[r2SCAN, from the optical spectrum] Ti5Al3N [P63/mcm]: plasma energy of the free electrons = 2.40 eV
[DFT (r2SCAN)] NiTi3S6 [R-3], (11-23) slab: surface energy = 0.5 J/m2
[phonons alone in PBEsol, with the spins held in order, at 300 K] Fe8Zn [I4/mmm]: phonon-limited mean free path of electrons at 300 K = 6.94 nm, phonon-limited resistivity at 300 K = 19.24 μΩ cm
[Boltzmann equation in the hybrid HSE06, with Cd's mass set to 24.3] CuCd2(PO4)2 [P-1], temperature: 300, mass of: Cd, mass: 24.3 (remark: without scattering by spins): mean lattice thermal conductivity at 300 K by the Boltzmann equation in HSE06, with one element's mass changed = 5.95 W/(m K), lattice thermal conductivity in its best direction at 300 K by the Boltzmann equation in HSE06, with one element's mass changed = 6.93 W/(m K), lattice thermal conductivity in its worst direction at 300 K by the Boltzmann equation in HSE06, with one element's mass changed = 4.56 W/(m K), ratio of the best direction's lattice thermal conductivity to the worst's at 300 K by the Boltzmann equation in HSE06, with one element's mass changed = 1.52, mean lattice thermal conductivity with one isotope of each element at 300 K by the Boltzmann equation in HSE06, with one element's mass changed = 5.96 W/(m K), lattice thermal conductivity along a at 300 K by the Boltzmann equation in HSE06, with one element's mass changed = 6.72 W/(m K)
[DFT (r2SCAN)] CoGa [P21]: volume = 12 Å³/atom; vs experiment: CoGa (Pm-3m): volume = 11.92 Å³/atom (diffraction)
[strained cells' levels (r2SCAN, without spin-orbit coupling)] CdBe4Te5 [I-4m2]: electrons' deformation potential = 2.2 eV
[an optimally tuned hybrid with spin-orbit coupling] Rb2ThMo3O12 [C2/c]: calculated band gap = 6.1 eV
[DFT (r2SCAN)] SrPd3O4 [Pm-3n]: energy of formation = -1.3 eV/atom
[derived from AMSET without the carriers' screening of phonons (r2SCAN's bands fitted to HSE06's, with spin-orbit coupling), and from the phonons' Boltzmann equation (r2SCAN)] Cu2InAlS4 [I-4]: peak figure of merit with holes at 600 K for the lattice scaled from 300 K = 0.36
[perturbation theory (r2SCAN)] In4Te3 [Pnnm]: electronic permittivity, as AMSET was given it = 17.0
[r2SCAN+rVV10] Zn4TeS3 [P-43m]: bulk modulus = 71 GPa
[r2SCAN with the coupling to phonons] LaPt8As2 [C2/m]: Sommerfeld coefficient γ in r2SCAN = 15.32 mJ/(mol K²)
[DFT (r2SCAN)] Mn12Ge5 [R32], (10-10) slab: surface energy = 1.2 J/m2
[Boltzmann equation in r2SCAN] Eu2GeS4 [P21]: share of the lattice thermal conductivity that is tunnelling between modes at 300 K by the Boltzmann equation in r2SCAN = 9.24 %, mean width of the phonons, as a share of their frequency, at 300 K by the Boltzmann equation in r2SCAN = 3.49 %
[DFT (r2SCAN)] Sc4GaS2 [Cmcm]: density = 3.80 g/cm³, energy above competing phases = 3 meV/atom, cohesive energy = 5.00 eV/atom, states at Fermi level = 0.63 per eV per atom
[DFT (r2SCAN)] Tm2Au2In [P4/mbm] (remark: 4f moments left out): net moment = 0.0 μB/atom
[r2SCAN+DMFT at 600 K with no U on the anions, paramagnetic, from the conductivity under 0.5 eV] NiTaO4 [I41md] (remark: as a metal, which may be false): plasma energy of the conductivity under 0.5 eV by DMFT = 0.94 eV
[Boltzmann equation in PET-MAD, on a structure that the potential relaxed and DFT didn't] MgZn4S5 [P3m1], temperature: 300: mean lattice thermal conductivity at 300 K by the Boltzmann equation in a learned potential = 19.49 W/(m K), mean lattice thermal conductivity with one isotope of each element at 300 K by the Boltzmann equation in a learned potential = 20.93 W/(m K), mean width of the phonons, as a share of their frequency, at 300 K by the Boltzmann equation in a learned potential = 1.64 %, share of the heat-carrying phonons' scattering that is by four-phonon collisions at 300 K by the Boltzmann equation in a learned potential = 12.8 %, free path beyond which half of the heat is carried at 300 K by the Boltzmann equation in a learned potential = 156.0 nm
[strained cells' stresses (r2SCAN)] AgMg2GaS4 [Pmn21], temperature: 600, bands: hse06, carriers: holes, doping: 19: longitudinal modulus, as AMSET was given it = 90 GPa
[DFT (r2SCAN)] Au4Cd10As [R-3m]: shear modulus = 8 GPa, Young's modulus = 24 GPa
[r2SCAN+rVV10] V8O [C2/m], temperature: 300, grain: 20 (remark: without scattering by electrons; metallic, and in good metals electrons carry most of the heat; the lattice part leaves out scattering by electrons, so may be too high): lattice thermal conductivity in its best direction at 300 K by the Boltzmann equation in r2SCAN = 50.28 W/(m K), mean lattice thermal conductivity with one isotope of each element at 300 K by the Boltzmann equation in r2SCAN = 45.60 W/(m K), lattice thermal conductivity along a at 300 K by the Boltzmann equation in r2SCAN = 49.86 W/(m K), lattice thermal conductivity along b at 300 K by the Boltzmann equation in r2SCAN = 40.87 W/(m K), lattice thermal conductivity along c at 300 K by the Boltzmann equation in r2SCAN = 46.78 W/(m K)
[DFT (r2SCAN)] Na5Ca2 [I4/mmm], (110) slab: work function = 2.7 eV
[hybrid DFT (HSE06)] Hg3BeS4 [I-42m]: volume = 22 Å³/atom
[hybrid DFT (HSE06)] Zn3BeTe4 [P-43m]: lattice thermal conductivity in its best direction at 300 K by the Boltzmann equation in HSE06 = 15.04 W/(m K)